{"formula": "Cs2Sn2O3", "sg": "Pnma", "xc": "r²SCAN+rVV10", "phonon free energy F_ph(50 K) [meV/atom]": 39, "phonon free energy F_ph(100 K) [meV/atom]": 33, "phonon free energy F_ph(200 K) [meV/atom]": 10, "phonon free energy F_ph(298 K) [meV/atom]": -23, "phonon free energy F_ph(600 K) [meV/atom]": -163, "phonon free energy F_ph(1000 K) [meV/atom]": -407}
{"formula": "Fe2In2O7", "sg": "Fd-3m", "xc": "r²SCAN+U", "remark": "without LO-TO splitting", "top zone-centre optical mode [cm⁻¹]": 657}
{"formula": "barium strontium germanide (BaSr3Ge2)", "sg": "Pmc21, No. 26", "xc": "r2SCAN", "remark": "without LO-TO splitting", "top zone-centre optical mode [cm⁻¹]": 149}
{"formula": "CaO5SiSn", "sg": "C2/c, No. 15", "measured": "volume 12.17 Å³/atom (diffraction)", "xc": "r2SCAN", "average volume per atom [Å^3/atom]": 12.2}
{"formula": "GePtS3", "sg": "C2/m, No. 12", "case": "n-type carriers", "xc": "r²SCAN + spin-orbit coupling", "600 K Seebeck coefficient when doped to 1e+18 carriers per cubic centimeter [uV/K]": -465, "600 K Seebeck coefficient when doped to 1e+19 carriers per cubic centimeter [uV/K]": -272, "600 K Seebeck coefficient when doped to 1e+20 carriers per cubic centimeter [uV/K]": -114, "600 K Seebeck coefficient when doped to 1e+21 carriers per cubic centimeter [uV/K]": -89}
{"formula": "zinc titanium oxide (Zn2TiO4)", "sg": "Imma, No. 74", "xc": "r²SCAN + spin-orbit coupling", "undoped electrical conductivity over relaxation time along the a axis at 900 K [×10¹⁸ per Ω m s]": 8.1e-05, "undoped conductivity σ along lattice vector b divided by scattering time τ at 900 K [×10¹⁸ per Ω m s]": 6e-05, "ratio of c-axis electrical conductivity to relaxation time at 900 K without doping [×10¹⁸ per Ω m s]": 3.7e-05}
{"formula": "intermetallic Hf2FeNiBi2", "sg": "I-42d, No. 122", "xc": "r2SCAN", "upper limit of the phonon spectrum [cm⁻¹]": 282, "maximum ω_LO(Γ) [cm⁻¹]": 280, "mean phonon frequency [cm⁻¹]": 150, "Debye temperature θ_D from the average phonon frequency [K]": 288, "largest phonon band gap [cm⁻¹]": 29, "zero-point energy [meV/atom]": 27.9}
{"formula": "GeO6SnTi", "sg": "P-31c, No. 163", "xc": "r2SCAN", "highest polar LO phonon frequency [cm⁻¹]": 767}
{"formula": "yttrium scandium oxide (YScO3)", "sg": "Imma, No. 74", "case": "XPS Y 3d signal, reference: yttrium, in space group 194", "xc": "r2SCAN", "electron binding energy with the valence band edge E_v taken as zero [eV]": 155.65, "core-level shift [eV]": -0.15, "initial-state component of the XPS chemical shift [eV]": -2.35, "final-state contribution to the core-level shift [eV]": 2.21}
{"formula": "celestine (O4SSr)", "sg": "Pnma, No. 62", "measured": "refractive index 1.62 (celestite, at 589 nm), size of the birefringence 0.009 (celestine, at 589 nm, gamma minus alpha)", "xc": "r2SCAN", "remark": "has imaginary modes", "high-frequency dielectric constant": 2.68, "index of refraction": 1.64, "linear birefringence": 0.011, "reflectance in the transparent region below the gap": 0.058, "α_el [Å³ per formula unit]": 6.60, "highest polar LO phonon frequency [cm⁻¹]": 1263}
{"formula": "trirutile F6Li2Ti", "case": "n-type carriers", "xc": "r²SCAN + spin-orbit coupling", "remark": "The electrons are so heavy that they may hop rather than move in bands, which the calculation assumes", "600 K Seebeck coefficient when doped to 1e+18 carriers per cubic centimeter [uV/K]": -927, "600 K Seebeck coefficient when doped to 1e+19 carriers per cubic centimeter [uV/K]": -729, "600 K Seebeck coefficient when doped to 1e+20 carriers per cubic centimeter [uV/K]": -530, "600 K Seebeck coefficient when doped to 1e+21 carriers per cubic centimeter [uV/K]": -332}
{"formula": "FeO6SbZr", "sg": "P312, No. 149", "xc": "r²SCAN+U and HSE06", "stiffness matrix element C11 [GPa]": 354, "stiffness matrix element C12 [GPa]": 158, "stiffness matrix element C13 [GPa]": 149, "stiffness matrix element C33 [GPa]": 264, "stiffness matrix element C44 [GPa]": 134, "stiffness matrix element C15 [GPa]": -18.9}
{"formula": "Cs2ZrSe3", "sg": "Cmcm", "xc": "r²SCAN+rVV10", "averaged Cs self-IFC [N/m]": 26, "averaged Zr self-IFC [N/m]": 222, "averaged Se self-IFC [N/m]": 96}
{"formula": "P2Se6Sn", "sg": "R3, No. 146", "case": "at 600 K", "xc": "r²SCAN+rVV10", "50% thermal conductivity accumulation frequency at 100 nm grain size [cm⁻¹]": 36, "90% thermal conductivity accumulation frequency at 100 nm grain size [cm⁻¹]": 96}
{"formula": "Cd2SeTe2Zn", "sg": "Cmc21, No. 36", "case": "n-type carriers", "xc": "r²SCAN + spin-orbit coupling", "600 K Seebeck coefficient when doped to 1e+18 carriers per cubic centimeter [uV/K]": -298, "600 K Seebeck coefficient when doped to 1e+19 carriers per cubic centimeter [uV/K]": -127}
{"formula": "Nd2MgSnO6", "sg": "P21/c", "xc": "r2SCAN", "per-axis rms displacement of Nd atoms from equilibrium at 298 K [Å]": 0.068, "per-axis rms displacement of Mg atoms from equilibrium at 298 K [Å]": 0.069, "per-axis rms displacement of Sn atoms from equilibrium at 298 K [Å]": 0.056, "per-axis rms displacement of O atoms from equilibrium at 298 K [Å]": 0.079}